Calculated properties

We ran r²SCAN + spin-orbit coupling on C8H10BrNO (P-1) and found that its spin-splitting energy ΔE (VB) is 0.00 meV, its valence-band linear Rashba/Dresselhaus spin-splitting coefficient is 0.00 eV Å, its spin splitting of the conduction band is 0.00 meV and its conduction-band spin-splitting constant α is 0.00 eV Å.
When AlZn3Pt4La2 (P-4m2) is calculated with r²SCAN, the imaginary dielectric function ε_2 (interband only) at 0.5 eV is 91, the imaginary dielectric function ε_2 (interband only) at 0.75 eV is 68, the imaginary dielectric function ε_2 (interband only) at 1 eV is 49, the imaginary dielectric function ε_2 (interband only) at 1.25 eV is 25, the imaginary dielectric function ε_2 (interband only) at 1.5 eV is 18 and the imaginary dielectric function ε_2 (interband only) at 2 eV is 12.
We ran r²SCAN on Ga3CuNi4Y2 (P-4m2) and found that its plasma frequency is 4.19 eV, its root-mean-square Fermi velocity is 4.19 ×10⁵ m/s, its λ × ρ_0 is 12.9 ×10⁻¹⁶ Ω m², its lowest Drude plasma frequency is 3.30 eV, its ħω_p (max) is 4.58 eV and its best-axis ρλ is 10.5 ×10⁻¹⁶ Ω m².
When BiNiZr3 (P21/m) is calculated with r²SCAN, the Zr 4d projected DOS at the Fermi level (states/eV per Zr atom) is 0.76, the Ni 3d projected DOS at the Fermi level (states/eV per Ni atom) is 0.33, the Bi 6s projected DOS at the Fermi level (states/eV per Bi atom) is 0.017 and the Bi 6p projected DOS at the Fermi level (states/eV per Bi atom) is 0.12.
We ran r²SCAN+rVV10 on C14H13Ag2NO5P2 (P-1) and found that its electron DOS mass m_de is 3.4 m_e, its effective density of states in the conduction band at 300 K is 1.6e+20 per cm³, its energy distance from the lowest conduction band to the next is 0.60 eV, its hole density-of-states effective mass is 15 m_e, its VB effective density of states at 300 K is 1.4e+21 per cm³ and its energy separation ΔE to the next valence band is 0.13 eV.
We ran r²SCAN+U on TiIn2FeO6 (P1) and found that its per-atom electron population of the occupied Fe(3d) states is 6.2, its Fe 3d-band center vs. VBM (occupied states) is -3.36 eV, its per-atom electron population of the occupied In(5s) states is 0.5, its In 5s-band center vs. VBM (occupied states) is -6.56 eV, its per-atom electron population of the occupied In(5p) states is 0.7 and its In 5p-band center vs. VBM (occupied states) is -4.96 eV.
When BaHfB2O6 (R-3c) is calculated with r²SCAN + spin-orbit coupling, the electronic band gap at the r2SCAN+SOC level is 5.38 eV.
When Ba6RhPd (C2/m) is calculated with r²SCAN+rVV10, the ⟨q_Bader⟩(Ba) is 0.60 e, the ⟨q_Bader⟩(Rh) is -1.93 e and the ⟨q_Bader⟩(Pd) is -1.68 e.
When ZnPtMg (Imma) is calculated with r²SCAN (remark: metallic, and in good metals electrons carry most of the heat), the K/G is 2.15, the longitudinal wave velocity is 4.60 km/s, the transverse sound velocity is 2.47 km/s, the v_m is 2.75 km/s, the Debye characteristic temperature is 325 K and the minimum lattice thermal conductivity is 0.83 W m⁻¹ K⁻¹.
When LaCrO3 (R-3c) is calculated with r²SCAN + spin-orbit coupling, the μ_orb of Cr (spins ∥ c) is -0.024 μB and the orbital contribution to the Cr magnetic moment with spins oriented along the a axis is -0.022 μB.
When HgCs2SeBr6 (I4/mmm) is calculated with r²SCAN+rVV10 shifted to the HSE06 gap, the calculated E_onset − E_g is 0.08 eV, the absorption threshold for vertical transitions at α = 10 μm⁻¹ is 1.99 eV and the ideal solar cell efficiency for a 0.5 μm thick absorber with direct absorption only is 23.0 %.
When Pt3Ge2Si2 (C2/m) is calculated with r²SCAN (remark: metallic, and in good metals electrons carry most of the heat), the K/G is 2.51, the longitudinal wave velocity is 4.62 km/s, the transverse sound velocity is 2.36 km/s, the v_m is 2.64 km/s, the Debye characteristic temperature is 309 K and the minimum lattice thermal conductivity is 0.80 W m⁻¹ K⁻¹.
When HfTl2O3 (P21/m) is calculated with r²SCAN+rVV10, the effective mass of electrons is 0.30 m_e.
When Ga2Cd3HgY3 (P-62m) is calculated with r²SCAN, the volume-specific absorption cross-section σ_abs/V of a small sphere in H₂O (400–700 nm) is 13 μm²/μm³ and the volume-specific absorption cross-section σ_abs/V of a small sphere in H₂O (700–1350 nm) is 5.2 μm²/μm³.
When CuCeSb2 (P4/nmm) is calculated with r²SCAN, the plasma frequency is 2.66 eV, the root-mean-square Fermi velocity is 3.52 ×10⁵ m/s, the λ × ρ_0 is 32.2 ×10⁻¹⁶ Ω m², the lowest Drude plasma frequency is 1.16 eV, the ħω_p (max) is 3.15 eV and the best-axis ρλ is 24.9 ×10⁻¹⁶ Ω m².
We ran r²SCAN + spin-orbit coupling on Y2VO8As (I-4m2) and found that its spin-splitting energy ΔE (VB) is 0.00 meV and its spin splitting of the conduction band is 0.00 meV.
When C6H6N2O5 (P-1) is calculated with r²SCAN+rVV10, the volume is 9.0 Å3/atom. Measurements on C6H6N2O5 (P-1) find a volume of 9.83 Å³/atom (293 K, diffraction).
When BiCrIrO6 (P42nm) is calculated with r²SCAN+U, the Cr quadrupolar coupling constant C_Q (absolute value) is 3.32 MHz and the highest Cr NQR frequency is 1.66 MHz.
When InGaF4 (Cmcm) is calculated with r²SCAN, the r²SCAN energy gap without spin-orbit interaction is 2.98 eV.
We ran r²SCAN+rVV10 on AuBiRbCl6 (C2) and found that its m*_h,b is 12 m_e, its m*_h (12° off [101]) is 23 m_e and its m*_h (16° off [10−1]) is 44 m_e.
We ran r²SCAN on Ag5Si2S7 (Cc) and found that its product of resistivity and electron mean free path along the least favourable axis is 72.9 ×10⁻¹⁶ Ω m².
We ran r²SCAN+rVV10 on AlAgBr3Cl (P1) and found that its volume is 29.9 Å3/atom.
We ran r²SCAN+U on Hg5CrO6 (C2/c) and found that its m*_h (21° off [101]) is 1.2 m_e, its m*_h (8° off [10−1]) is 2.2 m_e and its m*_h,b is 2.2 m_e.
When YMnRuSi2 (I-4m2) is calculated with r²SCAN, the enthalpy of formation is -0.84 eV/atom.
We ran r²SCAN on Ga4ZnAg (P2/c) and found that its Ag-site V_zz is 2.12 ×10²¹ V/m², its Ag quadrupolar asymmetry parameter η_Q is 0.03, its Zn-site V_zz is -2.54 ×10²¹ V/m², its Zn quadrupolar asymmetry parameter η_Q is 0.36, its Zn quadrupolar coupling constant C_Q (absolute value) is 7.48 MHz and its highest Zn NQR frequency is 2.19 MHz.
When KZnMnBr5 (C2/c) is calculated with r²SCAN+U+rVV10, the T_N is 13 K, the magnetic transition temperature from mean-field theory (MFT) is 40 K, the paramagnetic Curie–Weiss temperature is -43 K, the magnon bandwidth W is 4.3 meV, the maximum magnon velocity is 3.0 km/s and the velocity of the slowest spin waves is 0.73 km/s.
When ZnPtSb (F-43m) is calculated with r²SCAN, the plasma frequency is 6.79 eV, the root-mean-square Fermi velocity is 10.4 ×10⁵ m/s and the λ × ρ_0 is 11.5 ×10⁻¹⁶ Ω m².
We ran r²SCAN on PaBa2RbO5 (Immm) and found that its convex hull distance ΔE_hull is 11 meV per atom, its atomisation energy per atom is 5.96 eV/atom, its mass density is 6.10 g/cm3 and its E_form (SOC) is -3.151 eV/atom.
When CsTlW2O8 (P-3m1) is calculated with r²SCAN + spin-orbit coupling, the spin-splitting energy ΔE (VB) is 0.00 meV, the valence-band linear Rashba/Dresselhaus spin-splitting coefficient is 0.00 eV Å, the spin splitting of the conduction band is 0.00 meV and the conduction-band spin-splitting constant α is 0.00 eV Å.
We ran r²SCAN on SnAuDy (P63mc) and found that its elastic tensor component C11 is 164 GPa, its elastic tensor component C12 is 86.1 GPa, its elastic tensor component C13 is 45.0 GPa, its elastic tensor component C33 is 126 GPa and its elastic tensor component C44 is 55.6 GPa.
We ran r²SCAN on SnCd2Sc (P4/mmm) and found that its volume-specific absorption cross-section σ_abs/V of a small sphere in H₂O (400–700 nm) is 16 μm²/μm³ and its volume-specific absorption cross-section σ_abs/V of a small sphere in H₂O (700–1350 nm) is 3.6 μm²/μm³.
When PdInTe4 (C2/m) is calculated with r²SCAN+rVV10, the Pd 4d projected DOS at the Fermi level (states/eV per Pd atom) is 0.26, the In 5s projected DOS at the Fermi level (states/eV per In atom) is 0.040, the In 5p projected DOS at the Fermi level (states/eV per In atom) is 0.12, the Te 5s projected DOS at the Fermi level (states/eV per Te atom) is 0.025 and the Te 5p projected DOS at the Fermi level (states/eV per Te atom) is 0.54.